DFT results

inverse spinel Zn2SnO4 [Imma] | AFQMC on the volume (with the RPA's size correction) | B<sub>0</sub> (AFQMC): 165.5 GPa | V<sub>0</sub> (AFQMC): 11.63 A^3/atom | ΔV/V (AFQMC − DFT): 0.4 %; vs experiment: Zn2SnO4 (inverse cubic spinel, Fd-3m): bulk modulus 150 GPa (300 K, high-pressure synchrotron powder XRD)